Q: What does PBE give for rutile hafnium oxide (space group P42/mnm)?
A: The volume is 12.9 Å³/atom.
Experimentally, HfO2 (P21/c) has a volume of 11.53 Å³/atom (diffraction).

Q: What does PBEsol give for cobalt monogermanide (space group Pm-3m)?
A: The volume is 12.0 Å³/atom.

Q: What does PBE give for RuCo3Ge2Si2 (space group Cm) (-2% biaxial strain in the (001) plane)?
A: The density of states within about 0.2 eV of the Fermi level is 0.598 states/eV per atom, the energy relative to the unstrained cell is 9.085 meV/atom and the mean in-plane stress, positive in tension is -5.722 GPa.

Q: What does LDA give for WMo4 (space group I4/m) (+1% biaxial strain in the (100) plane)?
A: The volume is 15.3 Å³/atom.

Task: estimate the HSE06 result for ordered Sc0.25Ga0.25Al0.5N (space group Pm) (+1.5% uniaxial deformation along [010]).
Answer: calculated smallest direct gap 4.423 eV

Q: What does PBE+D3(BJ) give for TiPd4AlI2 (space group Imm2)?
A: The volume is 20.0 Å³/atom.

Task: estimate the MS2 result for SrSnSi2 (space group P4/mmm) (at 0.5 GPa).
Answer: density of states within about 0.2 eV of the Fermi level 0.396 states/eV per atom

Task: estimate the revTPSS result for Al2B3N4P (space group Imm2) (+2.25% [001]/[100] shear strain) (remark: doubtful).
Answer: hole mass (harmonic mean over directions) 0.403 m_e

Q: What does PET-OMAD-S (machine-learned potential) give for Ta2VC3 (space group Immm)?
A: The energy of formation is -0.60 eV/atom.

Q: What does WC give for Ti3P2Se3 (space group P-62m)?
A: The density of states within about 0.2 eV of the Fermi level is 0.458 states/eV per atom.

Q: What does PBEsol give for Bi2FeAlO6 (space group P4/mmm) (remark: doubtful)?
A: The net moment is 0.24 μB/atom.

Q: What does SevenNet-0 (machine-learned potential) give for hexagonal close-packed palladium?
A: The volume is 15.5 Å³/atom.
In experiments on Pd (Fm-3m), the volume is 14.75 Å³/atom (diffraction).